Computed values

Within PBEsol, SiC2P4 (Pn-3m) is found to have a calculated band gap Eg of 0.00 eV.
Rb2SrCd2S4 (C2/m) (-2% biaxial strain in the (001) plane) was studied in DD-RSH-CAM, where its calculated band gap Eg equals 3.71 eV.
AgAlS2 (P3m1, no. 156) ((10-10) biaxial strain, ε = -0.5%) was studied in B1WC, where its calculated band gap Eg equals 2.85 eV. In experiments on unstrained AgAlS2 (I-42d), the band gap is 3.13 eV (single crystal, room-temperature gap).
Zn4HgTe5 (R3m) was studied in HSE06, where its calculated band gap Eg equals 1.28 eV.
Within GW (G0W0 from r²SCAN), Y2VAsO8 (I-4m2) is found to have a calculated band gap Eg of 5.93 eV.
TiMo (I4/mmm, no. 139) (constrained to the TiNb lattice) was studied in HSE06, where its calculated band gap Eg equals 0.00 eV.
Sc2BiSbSe4Te2 (Cm) was studied in r²SCAN+D3(BJ), where its calculated band gap Eg equals 0.96 eV.
CaInCl3 (Cmcm, no. 63) (constrained to the CaInBr3 lattice) was studied in evGW0@PBEsol, where its calculated band gap Eg equals 5.54 eV.